DFT results

In the lab, Cu1 F2 (P21/c) shows a volume of 11.45 Å³/atom (diffraction). With r2SCAN meta-GGA, we obtain for Cu1 F2 [No. 60] an atomic volume of 11.4 Å³ per atom. Calculations on As2 Cu2 Zr1 [No. 164] with r2SCAN meta-GGA yield an abs. cross section per particle volume (small sphere in water, 400–700 nm) of 11 μm²/μm³ and an abs. cross section per particle volume (small sphere in water, 700–1350 nm) of 5.5 μm²/μm³. Calculations on Ag3 Au1 La4 [No. 25] with r2SCAN meta-GGA yield a N(EF) with SOC of 0.70 per eV per atom. With r2SCAN meta-GGA, we obtain for C4 Rh1 Sc3 [No. 12] an interband contribution to ε2 at 3 eV of 11 and an interband contribution to ε2 at 5 eV of 9.0.